Calculated properties

| formula | space group | system | theory | remark | result | measured |
|---|---|---|---|---|---|---|
| Ba₂TiTaO₆ | P4/mmm | (100) in-plane biaxial strain of +1.2% | PBEsol | - | near-Fermi-level density of states (DOS, window half-width ≈ 0.2 eV) 0.223 states/eV per atom; elastic strain energy 4.060 meV atom⁻¹; average of the two in-plane principal stresses (tension taken as positive) 4.230 GPa | - |
| HfZrCN | P2/m | starting from P2/m structure 1 | PBEsol | - | near-Fermi-level density of states (DOS, window half-width ≈ 0.2 eV) 0.252 states/eV per atom | - |
| spinel manganese chromite | - | - | MS2 | - | total magnetic moment per atom 0.14 Bohr magnetons per atom | saturation moment per atom 0.171 μB (spinel, net moment below Curie temperature, conical spiral structure) |
| Zr₅SiN₈ | F-43m | - | PET-OMAD-S (machine-learned potential) | - | minimum optical phonon frequency ω_min at the Γ point (imaginary modes negative) 69.21 cm^-1 | - |
| ScInN2 | Cm | - | SevenNet-0 (machine-learned potential) | - | bulk modulus B 133 GPa | - |
| SnSi5C6 | R3 | -2.25% uniaxial strain along [1-100], other dimensions held | GFN1-xTB (tight binding) | - | elastic strain energy 6.945 meV atom⁻¹; axial stress under uniaxial loading (tensile positive) -8.712 GPa | - |
| Ag2HBr | P4/nmm | - | PBE+D3 | without LO-TO splitting | top zone-centre optical mode 1594 cm^-1 | - |
| CdZn₂PSb | P4mm | - | PBE | - | ΔEf 0.07 eV per atom | - |
| Cs₂SnBrI₅ | I4mm | (001) plane strained biaxially by +2.4%, remaining dimensions unchanged | PBEsol | - | theoretical bandgap energy 0.24 eV | Cs2SnBrI5 (alloy, Fm-3m): band gap 1.38 eV (film, optical absorption edge) |
| SrZn₂Ge₂ | I4/mmm | -2% uniaxial strain parallel to [100] | r2SCAN | - | c-axis length 10.61 Å; D_calc 6.020 g cm⁻³; mean nearest-neighbour (NN) spacing 2.707 Å; shortest Zn–neighbor distance in the first coordination shell 2.557 Å; maximum first-shell bond length around zinc 2.593 Å; ⟨ε⊥⟩ 0.507 % | unstrained SrZn2Ge2 (I4/mmm): a = 4.37, c = 10.61 Å |
| AlCo₃ | P-6m2 | - | PBE | - | intraband plasma energy for polarisation parallel to the c axis 4.495 eV; product of resistivity and electron mean free path, averaged over directions 9.635 10⁻¹⁶ Ω m²; ρ0λ within the basal plane 7.949 10⁻¹⁶ Ω m²; ρ × λ parallel to the c axis 16.73 10⁻¹⁶ Ω m² | - |
| alpha-gallium arsenate | - | - | PBEsol | - | conduction-band effective mass 0.44 m0 | - |
| ordered Ge₀.₅Si₀.₅O₂ | P6₃ | (0001) plane strained biaxially by -3%, remaining dimensions unchanged | HSE06@PBE | - | theoretical Eg^dir 6.332 eV | - |
| TiSi₄C₅ | R3m | pressurized to 4 GPa | LDA | - | hole effective mass (harmonic mean over directions) 0.767 m0 | - |
| BeAl | P-6m2 | - | revPBE | - | near-Fermi-level density of states (DOS, window half-width ≈ 0.2 eV) 0.395 states/eV per atom; average band velocity magnitude at EF 11.50 10⁵ m/s | - |
| AgCrTe₂ | P-3m1 | - | AM05 | doubtful: it includes the strain energy of another functional's geometry | ΔEf 0.00 eV per atom | - |